Calculated properties

| Crystal | Symmetry | Case | Theory | Volume per atom [Å³/atom] | measured |
|---|---|---|---|---|---|
| Ta2CuAl | No. 139 | - | r²SCAN | 15.6 | - |
| SrIn2P2 | No. 166 | - | PBEsol | 25.7 | SrIn2P2 (P63/mmc): volume = 25.86 Å³/atom (90 K, diffraction) |
| CdY3N | No. 47 | - | r²SCAN+SOC | 22.7 | - |
| Mo2InC | No. 160 | - | r²SCAN | 14.5 | - |
| Sn2O3 | No. 14 | - | r²SCAN+rVV10 | 13.8 | - |
| ZrSn2S3Se3 | No. 156 | +1.5% uniaxial strain along [11-20] | LDA | 23.1 | - |
| MgTl2SiTe4 | No. 121 | -3% uniaxial strain along [100] | HSE06 | 31.9 | - |
| SrCuGe | No. 194 | - | LDA | 22.1 | - |